DFT results

Within r²SCAN+U, FeGeO$_3$(OH) (Pm) is found to have a magnetic moment per atom of 0.00 μB per atom.
Within r²SCAN+rVV10, Be9Sb2SiTe8 (P-4m2) is found to have a mass density of 5.00 g/cm3, an energy relative to competing phases of 12 meV atom⁻¹ and an atomisation energy per atom of 3.63 eV atom⁻¹.
Lu$_3$SiSe$_2$ (Immm) (spin-orbit: if heavy) was studied in the Boltzmann equation for a metal (on r²SCAN's electron-phonon coupling, with PBEsol's spin-orbit correction), where its intrinsic (phonon-limited) resistivity ρ at room temperature equals 18.28 μΩ·cm, its phonon-limited resistivity at room temperature along the most conductive direction (r2SCAN, with any spin-orbit correction) equals 16.06 μΩ·cm, its resistivity anisotropy ρ$_{max}$/ρ$_{min}$ (r2SCAN, with any spin-orbit correction) equals 1.24, its r2SCAN electron mean free path at room temperature, including any spin-orbit correction equals 11.9 nm, its r2SCAN Drude scattering time τ of electrons at room temperature, including any SOC correction equals 14.7 fs and its 300 K resistivity of 8-nm-wide square nanowires from r2SCAN, corrected for spin-orbit interaction where applicable equals 28.5 μΩ·cm.
Within Boltzmann equation in r²SCAN+rVV10, BS (P$\bar{3}$m1) (temperature: 300) is found to have a mean relative phonon linewidth at room temperature (dispersion-corrected r2SCAN) of 0.2 % and a Wigner coherence term as a fraction of the total lattice thermal conductivity at room temperature (r2SCAN, Boltzmann transport) of 0.11 %.
Within DFT-PBEsol, TaAlB$_4$ (P6/mmm) is found to have a bulk modulus of 230 GPa.
Within r²SCAN+rVV10, PbHgSe$_2$(01$\bar{1}$3) surface (P3m1) is found to have a specific surface energy of 0.40 J/m².
Ca$_4$ZnSi$_7$ (P$\bar{6}$m2) (spin-orbit: if heavy) was studied in anisotropic Eliashberg theory in r²SCAN, where its anisotropic Migdal–Eliashberg critical temperature T$_c$ (r²SCAN, SOC-corrected where applicable) equals 13.2 K.
Within DFT-HSE06, Ga$_2$Si$_2$O$_7$ (C2/c) is found to have a magnetic moment per atom of 0.00 μB per atom.
As measured, GdBiFe2O6 (alloy, Pnma) has a band gap of 1.8 eV (UV-vis absorption). GdBiFe$_2$O$_6$ (Pmn2$_1$) was studied in DFT-HSE06, where its calculated minimum vertical gap between the valence and conduction bands equals 3.24 eV and its calculated E$_g$^SOC equals 3.04 eV.
Within DFT-r2SCAN, ZrGe2 (Cmcm) is found to have a bulk modulus of 117 GPa.
ZrCoSb (P6$_3$mc) was studied in DFT-HSE06, where its calculated electronic band gap equals 0.00 eV.
stannite Cu$_2$ZnSiTe$_4$ was studied in DFT-HSE06, where its formation energy from the elements equals -0.31 eV atom⁻¹.